Computed values

compound, symmetry, theory, remark, calculated band gap [eV], experiment
Zn2Si3O8, P4332, HSE, -, 6.13, -
ilmenite AgSbO3, R-3, DD-r2SCANH with spin-orbit coupling, -, 2.81, "optical gap = 2.5 eV (at room temperature, by spectroscopic ellipsometry, on a pressed pellet)"
BaCd2P2, P-3m1, HSE, -, 1.49, "band gap = 1.46 eV (powder, photoluminescence)"
Cu2Te3, Pmma, r²SCAN, -, 0.00, -
YFe10Si2, C2/m, r²SCAN, -, 0.00, -
La4Ce7O20, P-1, HSE, -, 3.58, -
Ba3In2O6, I4/mmm, r2SCAN+rVV10, -, 1.33, "band gap = 2.8 eV (tetragonal, powder)"
BaGa2As2, P2/m, r2SCANh, -, 0.65, -
Mg2Ga2Te2S3, P-3m1, DD-RSH-CAM with spin-orbit coupling, -, 2.14, -
ScInTe3, Cmc21, HSE06+D3, -, 1.01, -
Nd3S4, I-43d, r²SCAN, 4f levels left out, 0.00, -
Sr3Al2O6 (tristrontium aluminate), R-3c, r²SCAN, -, 4.08, Sr3Al2O6 (Pa-3): band gap = 6.3 eV